Simulation summary

Task: estimate the r²SCAN result for neutral nickel on the silver site in Co4Ni3Ag [P2/m] (32 atoms/cell).
Answer: mean outward NN displacement Δr around the defect -0.067 Å and largest displacement of a host atom 0.091 Å

Q: What does HSE give for a freestanding sheet of SnInSbTe4 [R3m] (1L nanosheet) (remark: doubtful)?
A: The conduction band minimum below the vacuum level is 4.83 eV.

Q: What does HSE06+D3(BJ) give for Nb substituting for Hf in ScHfTe4 [P2/m] (1 in 4)?
A: The ΔE_sub is 1.33 eV.

Task: estimate the GGA-PBEsol result for NaBeP [P63/mmc].
Answer: calculated smallest direct gap 1.700 eV

Q: What does DD-r2SCANH give for bismuth replacing tin in ZnIn2SnO6 [R3] (1/7 substitution) (remark: doubtful)?
A: The net spin magnetisation per cell is 1 μB.

Task: estimate the GGA-PBEsol result for the (001) surface of Ti5O2 [C2/c] (5.4 Å thick film).
Answer: electron work function 3.16 eV

Task: estimate the GGA-PBEsol result for B5N3As2 [Cm].
Answer: heat of formation -0.26 eV/atom

Task: estimate the HSE12s result for TaNb2Mo3 [Amm2].
Answer: density of states within about 0.2 eV of the Fermi energy 0.617 states/eV per atom

Task: estimate the HSE result for a neutral Au vacancy (site 4 of 4) in Au4In3Sb3 [P3m1] (30-atom cell, from the pure elements) (remark: doubtful: it includes the strain energy of another functional's geometry).
Answer: E_form 0.42 eV

Task: estimate the r2SCAN-L result for InAl3GaBP6 [Cm] (remark: doubtful: it includes the strain energy of another functional's geometry).
Answer: heat of formation -0.42 eV/atom

Task: estimate the r²SCAN result for Pd6InBi2 [P-62m].
Answer: a 7.547 Å, unit cell dimension c 3.299 Å, density ρ 11.95 g/cm^3, mean nearest-neighbour (NN) spacing 2.734 Å and minimum interatomic distance 2.712 Å

Q: What does HSEsol give for the (100) surface of Y2NBi [P4/nmm] (9.0 Å thick film)?
A: The conduction band minimum below the vacuum level is 2.77 eV.

Q: What does v2-sregTM give for the (010) surface of Ag3Cd2BiO6 [C2/m] (15.2 Å thick film) (remark: doubtful)?
A: The electron work function is 5.04 eV.

Q: What does r²SCAN give for germanium replacing indium in Ba5Pt2In [Fmmm] (1/4 substitution)?
A: The density of states within about 0.4 eV of the Fermi energy is 0.680 states/eV per atom.

Task: estimate the LDA result for the (100) surface of La3Cu2Zn7 [C2/m] (13.2 Å film).
Answer: electron work function 3.39 eV

Q: What does PET-OMat-S (machine-learned potential) give for a neutral vacancy on the cadmium sublattice (site 1 of 3) in Cd5ZnS3Se3 [R3] (pure-element reservoirs, 24-atom supercell)?
A: The E_form is 3.23 eV.

Task: estimate the WC result for CaAuAl [P4/nmm] (remark: doubtful: it includes the strain energy of another functional's geometry).
Answer: heat of formation -0.69 eV/atom

Task: estimate the r2SCAN+rVV10 result for neutral hafnium on the nickel site (14-fold site) in HfNi3Ge2 [P63/mmc] (36 atoms/cell).
Answer: density of states within about 0.4 eV of the Fermi energy 0.552 states/eV per atom

Q: What does SOGGA give for Hf2V2SiGe [Cmcm] (remark: doubtful: it includes the strain energy of another functional's geometry)?
A: The heat of formation is -0.75 eV/atom.

Q: What does HISS give for the (10-10) surface of IrGa2 [P-62m] (6.1 Å film) (remark: doubtful)?
A: The density of states within about 0.2 eV of the Fermi energy is 0.416 states/eV per atom.

Task: estimate the HSE result for a (0001)-oriented film of Ru2Co5 (film thickness ~14 Å, {111}-oriented with respect to the parent cubic axes, Fe in place of the outermost Ru).
Answer: electron work function 4.65 eV

In experiments on DyPd2In (Fm-3m), the volume is 18.97 Å³/atom (diffraction).
Task: estimate the r²SCAN result for DyPd2In [Fm-3m].
Answer: cell volume per atom 19.3 Å3/atom

Task: estimate the HSE result for the (010) surface of TbSeO3Cl [Pnma] (3.5 Å thick film).
Answer: conduction band minimum below the vacuum level 1.96 eV

Q: What does mBEEF give for the (100) surface of Rb2MgCl2I2 [I4/mmm] (7.6 Å film)?
A: The conduction band minimum below the vacuum level is 1.95 eV.